DFT results

crystal & symmetry & system & method & remark & result & measured \\
\hline
orthorhombic Ge2 O8 Ti1 Zr1 & #35 & fixed Hf$_{2}$ZrTiO$_{8}$ cell & DSH & - & calculated E$_{g}$ 4.2 eV & - \\
cubic perovskite barium zirconium sulfide & - & - & DFT (LDA) & - & cell volume per atom 24 A^3/atom & - \\
KNa4Br5 & R-3m & - & DFT (LDA) & - & directionally averaged hole effective mass (harmonic mean) 1.011 m₀ & - \\
tetragonal Cl4 K1 Tl1 & #88 & - & DFT (r2SCAN) & - & unit-cell edge length a 6.967 angstrom; unit-cell edge length c 15.21 angstrom; density 3.466 g/cm^3; ⟨d$_{NN}$⟩ 2.586 angstrom; average distance from Tl to its 4 nearest neighbors 2.464 angstrom & a = 6.892, c = 15.327 Å (diffraction) \\
SrIn2Se4 & I422 & - & WC & - & Debye temperature from elastic constants 200.6 K & - \\
zinc telluride (ZnTe) & - & - & RS-DDH & - & calculated E$_{g}$ 2.0 eV & band gap = 2.26 eV \\
HgNi & Pm-3m & on the lattice of AuNi & r²SCAN+SOC & - & net spin moment 0.0 μB/atom & - \\
orthorhombic lutetium niobate (LuNbO$_{4}$) & #63 & - & SevenNet-0 (machine-learned potential) & - & frequency of the lowest Γ-point optical mode (negative values denote imaginary frequencies) 83.20 cm⁻¹ & - \\
rhombohedral Cd3 Mg1 S2 Se2 & #160 & - & DFT-PBEsol & - & cell volume per atom 20 A^3/atom & - \\
rhombohedral As1 Bi1 Se3 & #160 & at 1 gigapascals & rVV10 & without LO-TO splitting & highest-frequency Γ mode without LO–TO splitting 202 cm⁻¹ & - \\
rhombohedral Cr1 F6 Rb1 & #148 & -3.6% equibiaxial strain in (0001) & DFT (r2SCAN) & without LO-TO splitting & highest-frequency Γ mode without LO–TO splitting 668 cm⁻¹ & - \\
Sr3In2O5Se & P4/mmm & on the lattice of Ba3In2O5Se & SevenNet-0 (machine-learned potential) & - & frequency of the lowest Γ-point optical mode (negative values denote imaginary frequencies) -107.0 cm⁻¹ & - \\
tetragonal I1 Te1 Y1 & #129 & - & DFT-PBEsol & doubtful & average electronic part of the relative permittivity 11.45; directionally averaged long-wavelength refractive index 3.384 & - \\
tetragonal B1 C1 Mn4 & #97 & - & SevenNet-l3i5 (machine-learned potential) & - & bulk modulus B$_{0}$ 217 GPa & - \\
tetragonal Cd2 Cl1 F1 H4 Rb2 & #139 & - & DFT (LDA) & - & formation enthalpy -0.8 eV per atom & - \\
tetragonal Al2 Ba1 Pt2 & #139 & - & DFT (r2SCAN) & - & formation enthalpy -1.0 eV per atom & - \\